crystal; symmetry; measured; theory; remark; result
MnCoPt; P4/nmm, no. 129; -; DFT-r2SCAN; the magnetic order is undecided; magnetization M 0.00 μB per atom
CrCl3; P6_3/mcm, no. 193; CrCl3 (R-3): saturation moment per atom 0.72 μB (in a saturating field, magnetometry); r2SCAN+rVV10; -; magnetization M 0.00 μB per atom
ZrTiSe4; P2/m; volume 23.13 Å³/atom (diffraction); r2SCAN+D3; -; V/N 23.7 A^3/atom
SmBiTe; P4/nmm, no. 129; -; r2SCAN+rVV10; 4f moments left out; magnetization M 0.00 μB per atom
RbNaMn2O4; Pmmn; -; r2SCAN+U+rVV10; -; formation enthalpy -1.94 eV/atom
Li5AlSi2; P-4m2, no. 115; -; DFT-PBE; -; formation enthalpy -0.27 eV/atom
Ra3IBr5; Imm2, no. 44; -; DFT-HSE06; -; computed lowest direct bandgap 5.03 eV
orthorhombic TlI; -; -; an optimally tuned hybrid (PBE-based); -; "tuned fraction of short-range exact exchange 36.2 %; spread of the WF selected for tuning 4.88 Å²"
LiMgRhSi; F-43m, no. 216; -; DFT-r2SCAN; -; V/N 13.6 A^3/atom
InI; P4/nmm, no. 129; InI (Cmcm): volume 37.20 Å³/atom (diffraction); r2SCAN+rVV10; -; V/N 36.5 A^3/atom
Ta3C2; C2/m, no. 12; -; DFT-PBE; -; magnetization M 0.00 μB per atom
K2TiS3; Cmcm, no. 63; -; DFT-r2SCAN; -; formation enthalpy -1.60 eV/atom